spinel CdAl2S4 in Fd-3m; SevenNet-0 (machine-learned potential); bulk modulus 84 GPa; vs measured: CdAl2S4 (tetragonal, I-4): bulk modulus 44.6 GPa
SiGe5N8 in Pm; HSE06@PBE; theoretical band gap 3.58 eV
HfZr3O8 in Pmm2, -2% equibiaxial strain in (001); DFT (PBEsol); hole mass (harmonic mean over directions) 1.134 m_e; energy relative to the unstrained cell 17.07 meV/atom; mean in-plane stress, positive in tension -12.34 GPa
SrIn2P2 in P6_3/mmc; DFT (PBEsol); volume 25.7 Å³ per atom; vs measured: volume 25.86 Å³/atom (90 K, diffraction)
CuAu-ordered GaAlN2; DFT (PBEsol); lowest optical phonon at the zone centre (negative if imaginary) 252.3 cm⁻¹; mean electronic relative permittivity 5.208; vs measured: Al0.5Ga0.5N (alloy, P63mc): electronic permittivity 4.4 (film, in the basal plane, infrared ellipsometry)
SnTaS2Se2 in P3m1; DFT (LDA); density of states within about 0.2 eV of the Fermi level 0.478 states/eV per atom
HfSeTe, two-dimensional crystal, ε_biax = +1.2% in plane; hybrid DFT (HSE06); theoretical smallest direct gap 0.464 eV
WMoN2 in P-6m2; DFT (PBE); lattice constant a 2.871 Å; lattice constant c 5.759 Å; density 12.43 g/cm³; mean distance to the nearest neighbour 2.181 Å
rock-salt LiCl in Fm-3m, -2% biaxial strain in the (001) plane; PBE+D4; lowest optical phonon at the zone centre (negative if imaginary) 150.1 cm⁻¹
SnSi2C3 in I-4m2; HSE06@PBE; theoretical band gap 1.94 eV
NbO2 in Fm-3m, at 6 GPa; DFT (PBEsol); lowest optical phonon at the zone centre (negative if imaginary) 294.2 cm⁻¹
theta-TaN, +1% equibiaxial strain in (0001); DFT (PBEsol); lattice constant a 2.953 Å; lattice constant c 2.860 Å; density 14.98 g/cm³; mean distance to the nearest neighbour 2.225 Å; shortest distance from N to its first shell of neighbours 2.225 Å; longest distance from N to its first shell of neighbours 2.225 Å; vs measured: unstrained TaN (phase not stated): density 14.4 g/cm³; unstrained TaN (δ, WC type, P-6m2): a = 2.925, c = 2.876 Å (N-deficient, TaN0.80-TaN0.90)
VW in I41/amd, -3% biaxial strain in the (001) plane; DFT (PBEsol); theoretical band gap 0.00 eV
CdZnF4 in Cmmm, uniaxial strain ε = -1% along [100]; DFT (PBEsol) (remark: without LO-TO splitting); highest zone-center phonon 490 cm⁻¹
Pb3STe2 in I4/mmm, I4/mmm order; DFT (PBEsol); lattice constant a 4.454 Å; lattice constant c 18.73 Å; density 8.126 g/cm³; mean distance to the nearest neighbour 3.034 Å
SrIn2As2 in P6_3/mmc; MACE-MPA-0 (machine-learned potential); volume 29.4 Å³ per atom